[DFT (PBE)] ordered Mo0.5W0.5Sb in P-3m1, no. 164: mass per unit volume = 9.993 g cm⁻³, mean nearest-neighbour (NN) spacing = 2.732 angstrom, length of lattice vector a = 4.377 angstrom, length of lattice vector c = 5.241 angstrom, ⟨dNN⟩ (Mo site, 8-fold coordination) = 2.792 angstrom
[HSE06@PBE] indium(II) sulfide in R3m, no. 160, lattice fixed to that of InSe: theoretical energy gap = 0.84 eV [observed: unstrained InS (Pnnm): band gap = 1.9 eV (single crystal, 300 K, optical measurements)]